First-principles data

## tetragonal Zn$_3$P$_2$
r2SCAN+D4 results
volume: 18 Å³/atom
experimental value: volume = 18.59 Å³/atom (diffraction)

## Pd$_2$LaAs$_2$ in I4/mmm, no. 139
PBE0 results
volume: 19 Å³/atom

## mixed-valence perovskite AuCsI$_3$
r2SCAN+rVV10 results
volume: 40 Å³/atom
experimental value: volume = 41.49 Å³/atom (297 K, diffraction)

## cubic PrH$_2$
r2SCAN0 results
volume: 14 Å³/atom
experimental value: volume = 13.80 Å³/atom (diffraction)

## Li$_4$GeS$_4$ in Pnma, no. 62
DFT (LDA) results
volume: 17 Å³/atom
experimental value: volume = 18.59 Å³/atom (diffraction)

## eta-Sn$_4$Au in Ccce, no. 68
DFT-PBEsol results
volume: 25 Å³/atom
experimental value: Sn4Au (Aea2): volume = 24.84 Å³/atom (diffraction)

## FeLa$_4$Sb$_2$S$_{10}$ in Pbcm, no. 57
PBE+U results
volume: 23 Å³/atom
experimental value: volume = 22.43 Å³/atom (293 K, diffraction)

## cubic Laves phase Ru$_2$La
r2SCAN+D3 results
volume: 19 Å³/atom
experimental value: volume = 19.49 Å³/atom (diffraction)

## Mn$_2$Nb Laves phase
r2SCAN+D3 results
volume: 14 Å³/atom

## CsSbSe$_2$ in P2$_1$/c, no. 14
revPBE results
volume: 42 Å³/atom
experimental value: volume = 35.65 Å³/atom (diffraction)

## YAB (YAl$_3$B$_4$O$_{12}$)
DFT-r2SCAN results
volume: 9 Å³/atom
experimental value: volume = 9.03 Å³/atom (diffraction)

## ZnCu$_2$GeSe$_4$ in I$\bar{4}$, no. 82
LAK results
volume: 23 Å³/atom
experimental value: ZnCu2GeSe4 (I-42m): volume = 21.73 Å³/atom (diffraction)